Calculated properties

| compound | space group | system | functional | remark | result | experiment |
|---|---|---|---|---|---|---|
| B2 RhAl | Pm-3m | P = 15 GPa | r2SCAN meta-GGA | - | N(E) within ~0.2 eV of EF 0.209 states/eV per atom; average vF 6.667 10⁵ m/s; melting point 3416 K | RhAl (Pm-3m) at ambient pressure: melting point = 2333 K (phase-diagram study by thermal analysis) |
| Ag5In4Sn | Cm | biaxially strained by -1% in the (010) plane | r2SCAN meta-GGA | - | lattice parameter along the a axis 19.24 angstrom; lattice parameter b 3.130 angstrom; c-axis lattice parameter 7.125 angstrom; D_calc 8.653 g/cc; mean NN distance 2.881 angstrom; minimum first-shell distance around In 2.854 angstrom | - |
| ordered Hf0.5Ti0.5O2 | P2_1/c | - | DFT-LDA | - | energy relative to the Pc phase 48.50 meV/atom | - |
| niggliite (PtSn) | - | uniaxial strain ∥ [11-20]: -3% | GGA-PBEsol | - | cell volume per atom 19.9 Å³ per atom | unstrained PtSn (P63/mmc): volume = 19.81 Å³/atom (diffraction) |
| Ta3FeB8 | P6/mmm | - | GGA-PBE | - | largest on-site spin moment 0.000 μ_B | - |
| ScInGa2O6 | R3 | - | GGA-PBE | - | calculated energy gap 2.86 eV | - |
| Fe2CuPt3Ni2 | Pmmm | - | EAM (force field) | not the ground state | cell volume per atom 12.2 Å³ per atom | - |
| WSTe | P-6m2 | uniaxial strain ∥ [1-100]: +3% | DFT-LDA | - | calculated energy gap 0.00 eV | - |
| CaCd2P2 | P-3m1 | P = 6 GPa | HSE06@PBE | - | calculated energy gap 1.96 eV | CaCd2P2 (P-3m1) at ambient pressure: band gap = 1.58 eV (powder, photoluminescence) |
| Nb4AlN5 | C2/m | -3% biaxial strain in the (100) plane | r2SCAN meta-GGA | - | first-shell Al bond distance (max.) 2.039 angstrom; perpendicular strain ε⊥ along the (100) normal 3.474 % | - |
| Y3Sc4GaN8 | Pm | - | GGA-PBE | - | D_calc 5.151 g/cc; mean NN distance 2.231 angstrom; lattice parameter along the a axis 5.790 angstrom; lattice parameter b 3.275 angstrom; c-axis lattice parameter 10.81 angstrom; β angle of the conventional unit cell 98.96 deg | - |
| CdZnSSe | P3m1 | - | DFT-LDA | - | hole conductivity effective mass (directional harmonic mean) 0.212 mₑ | - |
| V4CN3 | Pm-3m | - | GGA-PBEsol | - | enthalpy of formation -1.03 eV atom⁻¹ | - |
| ordered Ga0.4Al0.6As | R3m | - | r2SCAN meta-GGA | - | cell volume per atom 22.8 Å³ per atom | - |
| ordered HfGe0.5Si0.5O4 | C2/m | - | GGA-PBE | - | conduction-band effective mass 0.39 mₑ | - |
| LiBaAs | P-6m2 | (0001)-plane biaxial strain: +2.4%, cell clamped out of plane | SevenNet-l3i5 (machine-learned potential) | - | frequency of the lowest Γ-point optical mode (negative values denote imaginary frequencies) 45.77 cm⁻¹ | - |
| HfZrS4 | Pc | - | MACE-MPA-0 (machine-learned potential) | - | enthalpy of formation -1.44 eV atom⁻¹ | - |
| CrFe3O6 | R3 | - | CHGNet 0.3.0 (machine-learned potential) | - | compression modulus 139 GPa | - |
| BaNi2GeSi | I4mm | - | GGA-PBE | - | D_calc 5.820 g/cc; mean NN distance 2.542 angstrom; lattice parameter along the a axis 4.189 angstrom; c-axis lattice parameter 11.56 angstrom; ⟨dNN⟩ (Si site, 4-fold coordination) 2.284 angstrom | - |
| 1T-NbTe2 | P-3m1 | (0001)-plane biaxial strain: +3%, cell clamped out of plane | SCAN | - | N(E) within ~0.2 eV of EF 0.648 states/eV per atom; average vF 4.443 10⁵ m/s | - |
| Al6C3As2 | R-3m | - | MACE-MPA-0 (machine-learned potential) | - | frequency of the lowest Γ-point optical mode (negative values denote imaginary frequencies) 49.07 cm⁻¹ | - |
| ordered Zr0.5Ti0.5Si0.5Ge0.5 | Pm | - | GGA-PBEsol | - | cell volume per atom 16.5 Å³ per atom | - |
| Pt2Al3 | P-3m1 | P = 16 GPa | GGA-PBE | - | N(E) within ~0.2 eV of EF 0.162 states/eV per atom | - |
| HfGe2SiO8 | Cmm2 | - | revPBE | doubtful: it includes the strain energy of another functional's geometry | enthalpy of formation -2.05 eV atom⁻¹ | - |
| K2TaBiO6 | P4/mmm | - | PET-OMat-S (machine-learned potential) | - | frequency of the lowest Γ-point optical mode (negative values denote imaginary frequencies) -181.7 cm⁻¹ | - |
| MgMnTe2 | P-3m1 | - | GGA-PBE | not the ground state; doubtful: the gap is so narrow that the bands may be crossed or inverted | calculated energy gap 0.13 eV | - |
| ferruccite (NaBF4) | Cmcm | +3.6% shear, axes [010] and [001] | GGA-PBE | - | conduction-band effective mass 0.64 mₑ | - |
| ZrTaAlC | P-6m2 | - | MACE-MPA-0 (machine-learned potential) | - | compression modulus 151 GPa | - |
| LaBaAlTiO6 | F-43m | - | GGA-PBE | - | frequency of the lowest Γ-point optical mode (negative values denote imaginary frequencies) -114.4 cm⁻¹ | - |
| CsKCl2 | R-3m | at 6 GPa | GGA-PBEsol | - | cell volume per atom 28.5 Å³ per atom | - |
| ordered Cd0.5Hg0.5S0.5Se0.5 | P3m1 | - | GGA-PBE | doubtful | polycrystalline shear modulus in the Voigt-Reuss-Hill approximation 14.17 GPa; polycrystalline Young's modulus (Hill) 38.61 GPa; elastic stiffness coefficient c11 66.70 GPa; elastic stiffness coefficient c12 40.85 GPa; elastic stiffness coefficient c13 32.23 GPa; elastic stiffness coefficient c33 78.27 GPa | - |
| Co4HfTaSi4 | Cmmm | - | GGA-PBEsol | doubtful: it includes the strain energy of another functional's geometry | enthalpy of formation -0.68 eV atom⁻¹ | - |